Calculated properties

formula, space group, experimental value, method, result
Co3Ca2O8, "P-1, triclinic", -, r²SCAN+U, hole mass 4° off [011] 2.1 m₀; hole effective mass along [01−1] 4.4 m₀; hole effective mass m_h* at 2° from the (100) normal 11 m₀
Au2BaP4, "Fddd, orthorhombic", -, DFT-r2SCAN, a-axis hole effective mass 0.13 m₀; hole eff. mass (b direction) 0.24 m₀
PdAg2CaF6, "C2/m, monoclinic", -, DFT-r2SCAN, hole effective mass at 3 degrees from the crystallographic c direction 2.8 m₀; hole effective mass m_h* at 3° from the (100) normal 21 m₀
BaPb2O2S, P21/m, -, r²SCAN+rVV10, m_h at 3° to [100] 0.59 m₀; hole effective mass at 3° from the c* axis 1.4 m₀; hole eff. mass (b direction) 2.7 m₀
CuKI2Br6, "P-1, triclinic", -, r²SCAN+rVV10, hole mass 13° off the (010) normal 1.2 m₀; hole effective mass at 9° from the c* axis 4.7 m₀; m_h at 10° to [100] 6.9 m₀
brownmillerite-type GaFeCa2O5, -, -, r²SCAN+U, a-axis hole effective mass 0.43 m₀; hole eff. mass (c direction) 0.60 m₀
FeZnF5, "P-1, triclinic", -, r²SCAN+U, hole mass 17° off [1−11] 1.1 m₀; hole mass 22° off the (010) normal 4.1 m₀; hole mass 13° off [10−1] 22 m₀
Al2BaSi2O8, "P21/c, monoclinic", -, DFT-r2SCAN, hole effective mass at 10 degrees from the crystallographic c direction 23 m₀; hole eff. mass (b direction) 34 m₀; hole effective mass m_h* at 10° from the (100) normal 46 m₀
Ba2TiS4, P21/c, -, r²SCAN+rVV10, hole eff. mass (b direction) 1.9 m₀; m_h at 2° to [100] 2.4 m₀; hole effective mass at 2° from the c* axis 37 m₀
ZrS3, "P21/m, monoclinic", "hole mass = 0.87 m_e (along b, nano-ARPES)", r²SCAN+rVV10, hole eff. mass (b direction) 0.46 m₀; a-axis hole effective mass 1.8 m₀; effective mass of holes along c* 3.6 m₀
C5H10ErNO8, "P21, monoclinic", -, r²SCAN+rVV10, hole eff. mass (b direction) 5.8 m₀; hole mass 19° off [10−1] 28 m₀; hole effective mass along [101] 35 m₀
In2MnF6, "P-1, triclinic", -, r²SCAN+U, m_h at 39° to [100] 1.1 m₀; hole effective mass m_h* at 43° from the (100) normal 5.2 m₀; hole effective mass at 36° from the b axis 30 m₀
Cu2Tl3O4, "C2/c, monoclinic", -, DFT-r2SCAN, hole effective mass at 13 degrees from the crystallographic c direction 1.4 m₀; hole effective mass m_h* at 13° from the (100) normal 3.0 m₀; hole eff. mass (b direction) 4.6 m₀
Pa2H4Te3, "C2/m, monoclinic", -, DFT-r2SCAN, hole effective mass at 20° from the c* axis 0.76 m₀; hole eff. mass (b direction) 1.1 m₀; hole mass 15° off [10−1] 2.7 m₀
NpI4Cl, "I4/m, tetragonal", -, r²SCAN+rVV10, hole effective mass in the ab plane 7.4 m₀; hole eff. mass (c direction) 3.3 m₀
AgScSe2O6, "Pnma, orthorhombic", -, DFT-r2SCAN, hole eff. mass (b direction) 1.9 m₀
FeMg2O3, "Cm, monoclinic", -, r²SCAN+U, m_h at 17° to [100] 7.4 m₀; hole effective mass at 17° from the c* axis 20 m₀
Mg2MnGaN4, Pmn21, -, DFT-r2SCAN, a-axis hole effective mass 0.87 m₀; hole eff. mass (c direction) 1.5 m₀; hole eff. mass (b direction) 7.7 m₀
BeRb2Te2, "Ibam, orthorhombic", -, r²SCAN+rVV10, hole eff. mass (c direction) 0.82 m₀; hole eff. mass (b direction) 2.2 m₀; a-axis hole effective mass 3.2 m₀
AgFrGeF6, "P312, trigonal", -, DFT-r2SCAN, hole effective mass in the ab plane 32 m₀
Fe3Co2P6TeO24, "P1, triclinic", -, r²SCAN+U, hole mass 15° off [1−10] 6.9 m₀; hole mass 15° off [10−1] 7.1 m₀; hole mass 2° off [111] 10 m₀
HgSmCsTe3, "Cmcm, orthorhombic", -, r²SCAN+rVV10, a-axis hole effective mass 0.18 m₀; hole eff. mass (c direction) 1.1 m₀; hole eff. mass (b direction) 1.9 m₀
TlHF3, "C2/c, monoclinic", -, DFT-r2SCAN, hole effective mass at 3 degrees from the crystallographic c direction 0.91 m₀; hole eff. mass (b direction) 1.8 m₀; hole effective mass m_h* at 3° from the (100) normal 5.7 m₀
CaB2C6, Fmm2, -, DFT-r2SCAN, hole eff. mass (c direction) 0.17 m₀; a-axis hole effective mass 0.18 m₀; hole eff. mass (b direction) 32 m₀